DFT results

formula & space group & case & observed & theory & remark & V/N [Å³/atom] \\
\hline
MnAs2O6 & P-31m & under uniaxial strain of -1.6% in the [11-20] direction & - & DFT (PBE) & - & 11 \\
V3Nb3As2 & R32 & under uniaxial strain of +1.6% in the [11-20] direction & - & DFT (PBE) & - & 15 \\
In3P2As & Pmm2 & (001) biaxial strain, ε = -2% & - & DFT (PBEsol) & - & 26 \\
VTa3C4 & P2_1/m & (001) biaxial strain, ε = +1% & - & PET-OMAD-S (machine-learned potential) & - & 11 \\
Ti2BaCaO6 & Pmm2 & - & - & DFT (PBEsol) & - & 12 \\
GaBiO3 & C2/m & - & - & PBE+D4 & - & 14 \\
1T-WS2 & P-3m1 & 0.5 GPa & WS2 (R3m) at ambient pressure: volume 17.74 Å³/atom (diffraction) & rev-vdW-DF2 & - & 18 \\
SnC2O6 & C222 & - & - & DFT-LDA & - & 10 \\
AlYO3 & R32 & - & AlYO3 (P63/mmc): volume 12.34 Å³/atom (diffraction) & MACE-MPA-0 (machine-learned potential) & - & 12 \\
high quartz (SiO2) & - & - & volume 13.23 Å³/atom (diffraction) & DFT-LDA & - & 14 \\
Sn2Mg4SiGeO12 & R3 & - & - & MACE-MPA-0 (machine-learned potential) & - & 10 \\
Cu3Ni & Pmm2 & - & - & EAM (force field) & - & 12 \\
wurtzite Si0.5Ge0.5 & - & (0001) biaxial strain, ε = +3.6% & - & GFN1-xTB (tight binding) & - & 24 \\
wurtzite GaAs & P6_3mc & under uniaxial strain of -2.4% in the [1-100] direction & unstrained GaAs (F-43m): volume 22.59 Å³/atom (diffraction) & DFT (PBEsol) & - & 23 \\
ordered Cd0.5Zn0.5Se & R3m & - & - & DFT (PBE) & - & 26 \\
Nb4LiNa3O12 & C2 & - & - & PET-MAD-S 1.6 (machine-learned potential) & - & 13 \\
VSiC2 & P3m1 & +1.6% biaxial strain in the (0001) plane & - & DFT (PBEsol) & - & 11 \\
CaZnO2 & P3m1 & - & - & MACE-MPA-0 (machine-learned potential) & - & 15 \\
Ga3As2Sb & P2/m & - & - & PET-MAD-S 1.6 (machine-learned potential) & - & 20 \\
ordered Ta0.6Nb0.4Ru & P4/mmm & (110) biaxial strain, ε = -1% & - & PET-MAD-S 1.6 (machine-learned potential) & doubtful: it relaxed to a cell whose proportions differ from the given one's by over 8% & 16 \\
Hf3PbO4H6 & Fm-3m & 12 GPa & - & DFT-LDA & - & 9 \\
Ga2AlNAs2 & Imm2 & - & - & DFT (PBE) & - & 19 \\
NbBiNa2O6 & R3 & - & - & DFT (PBE) & - & 13 \\
Pb2SrBaO6 & P4/mmm & - & - & DFT (PBE) & - & 16 \\